Simulation summary

Within DFT-r2SCAN, tetragonal CuAlSnS4 (#82) is found to have a volume per atom of 21.9 Å3/atom. Within DFT-PBEsol, triclinic BeZnSi2Sb3P (#1) is found to have a volume per atom of 23.3 Å3/atom. Within DFT-PBEsol, monoclinic Sn5SiO12 (#8) is found to have a volume per atom of 16.0 Å3/atom. tetragonal ZrRuNiSi2 (#119) was studied in DFT-HSE06, where its volume per atom equals 14.3 Å3/atom. CsScGeBr6 (P312) was studied in MS2, where its volume per atom equals 39.4 Å3/atom. Within optB88-vdW, cubic MgSnF6 (#225) is found to have a volume per atom of 16.1 Å3/atom. Within DFT-r2SCAN, hexagonal HfZr2O3 (#190) is found to have a volume per atom of 12.7 Å3/atom. Within HSEsol, Ga5N2P2Sb (R3m) is found to have a volume per atom of 17.6 Å3/atom. Within MACE-MPA-0 (machine-learned potential), rhombohedral AgRhTe2 (#166) is found to have a volume per atom of 27.7 Å3/atom. β-Si3N4 (#176) (ε_[0001] = +2%, uniaxial) was studied in GFN1-xTB (tight binding), where its volume per atom equals 11.4 Å3/atom. When unstrained Si3N4 (P63/m) is measured, the volume is 10.39 Å³/atom (200 K, diffraction). K4SnGeSe2Te2 (Pm) was studied in BEEF-vdW, where its volume per atom equals 40.4 Å3/atom. V2Se (P4/nmm) was studied in rVV10, where its volume per atom equals 16.4 Å3/atom. rhombohedral Ca2Rh3As (#166) was studied in DFT-HSE06, where its volume per atom equals 17.4 Å3/atom. Within vdW-DF-cx, rhombohedral Rb3BiF6 (#146) is found to have a volume per atom of 21.5 Å3/atom. Within DFT-r2SCAN, orthorhombic ordered Ta0.75Nb0.25W0.5Mo0.5 (#25) is found to have a volume per atom of 16.7 Å3/atom. hexagonal Ba3BSbO3 (#194) was studied in DFT-r2SCAN, where its volume per atom equals 24.8 Å3/atom. Within DFT (LDA), monoclinic ordered Sn0.5Ge0.5Se2 (#12) (-0.75% equibiaxial strain in (100)) is found to have a volume per atom of 23.0 Å3/atom. orthorhombic ordered Al1.5Ga0.5SbBi (#42) (ε_[010] = -2%, uniaxial) was studied in PET-OMat-S (machine-learned potential), where its volume per atom equals 31.5 Å3/atom. hexagonal N (#194) (ε_[11-20] = +3%, uniaxial) was studied in HSE06+D3 (remark: doubtful: two programs disagree under rev-vdW-DF2), where its volume per atom equals 21.9 Å3/atom. Within DFT-HSE06, tetragonal zircon BiVO4 (#141) (+2.25% equibiaxial strain in (001)) is found to have a volume per atom of 14.7 Å3/atom. Experiment gives unstrained BiVO4 (I41/amd) a volume of 14.63 Å³/atom (diffraction). orthorhombic Nb11Os (#71) (at 6 GPa) was studied in DFT-PBEsol, where its volume per atom equals 16.6 Å3/atom. Within DFT-r2SCAN, rhombohedral ordered NbGa0.5Al1.5 (#166) (at 6 GPa) is found to have a volume per atom of 15.0 Å3/atom. Within DFT-PBEsol, tetragonal Mg2Sc2Cu3Zn (#115) is found to have a volume per atom of 16.0 Å3/atom. RuNi2Si3 (P4/mmm) was studied in DFT-r2SCAN, where its volume per atom equals 11.4 Å3/atom.